PBEsol gives monoclinic Pd$_4$Cu$_3$In$_2$ in C2/m a D(E) averaged from about 0.4 eV below to about 0.4 eV above E$_F$ of 0.371 states/eV per atom, a G$_{VRH}$ of 41.57 GPa, a Hill Young's modulus E$_H$ of 114.8 GPa, a highest Gamma-point phonon wavenumber of the calculated cell of 208.9 cm^-1, a polycrystalline Poisson's ratio ν (Hill average) of 0.380 and a longitudinal sound velocity v$_l$ (polycrystalline) of 4.494 km/s.
PBEsol predicts that a (100) film of Sc$_5$HfN$_4$ (about 13 Å thick (on the ordered crystal's own axes), with Al for the outermost Sc) has a ⟨d$_{NN}$⟩ of 2.112 Å, a thickness between the outermost atoms of 11.09 Å and a separation between a replacement atom and the closest atom in the rest of the thin film of 1.998 Å.
PBEsol predicts that a substitutional Se impurity at the As site in rock-salt indium(III) arsenide in Fm$\bar{3}$m (1 in 16) (remark: doubtful) has a D(E) averaged from about 0.4 eV below to about 0.4 eV above E$_F$ of 0.524 states/eV per atom.
PBEsol predicts that the (0001) surface plane of hexagonal Fr$_2$RbSb in P6$_3$/mmc (12.0 Å film) has an ionization potential of 1.98 eV.
LDA gives the (001) surface plane of tetragonal RhCo$_4$ in I4/mmm (8.7 Å film) a work function φ of 4.38 eV.
vdW-DF gives orthorhombic Mg$_2$Ti$_3$In in Amm2 a D(E) averaged from about 0.4 eV below to about 0.4 eV above E$_F$ of 1.064 states/eV per atom.
r2SCAN predicts that RuB in P-6m2 has a unit cell dimension a of 2.858 Å and a cell length c of 2.844 Å. As measured, it has a = 2.851, c = 2.855 Å (experimental value quoted from the source's ref. 10).
optB88-vdW gives neutral antisite S on the Se sublattice in monoclinic SnPtS$_3$Se in C2/m (48-atom cell, from the pure elements) (remark: doubtful: it includes the strain energy of another functional's geometry) an energy of formation of -0.22 eV.
HSE06 predicts that a neutral Pd-on-Si antisite in BaPdGeSi2 in I4mm (45-atom cell) has a D(E) averaged from about 0.4 eV below to about 0.4 eV above E$_F$ of 0.298 states/eV per atom.
r2SCAN gives the (110) surface of V4W3Mn in P4/mmm (10.6 Å film) a ⟨d$_{NN}$⟩ of 2.530 Å, a film thickness t from the outermost nuclear positions of 8.656 Å and a minimum interatomic distance of 2.319 Å.
HISS gives a neutral Sb vacancy defect (site 4 of 6) in rhombohedral In$_7$AsSb$_6$ in R3m (42-atom cell) a D(E) averaged from about 0.4 eV below to about 0.4 eV above E$_F$ of 0.081 states/eV per atom.
HSEsol gives neutral antisite Al on the Ni sublattice in cubic MgRuNiAl in F$\bar{4}$3m (32-atom cell) a D(E) averaged from about 0.4 eV below to about 0.4 eV above E$_F$ of 0.213 states/eV per atom.
optPBE-vdW predicts that the (0001) surface plane of hexagonal InSn$_3$ in P6$_3$/mmc (5.5 Å film) has a work function φ of 4.35 eV.
r2SCAN predicts that the (110) surface plane of orthorhombic BaCuMnSe$_3$ in Cmcm (7.6 Å film) has a ⟨d$_{NN}$⟩ of 2.529 Å, a film thickness t from the outermost nuclear positions of 6.975 Å and a minimum interatomic distance of 2.290 Å.
HSE06 predicts that ScIn3GaN5 in Imm2 has an average electron effective mass of 0.16 m0.
PET-MAD-S 1.6 (machine-learned potential) predicts that orthorhombic BaAlInPo$_4$ in I222 has a polycrystalline transverse sound velocity of 1.311 km/s and a θ$_D$^el of 127.4 K.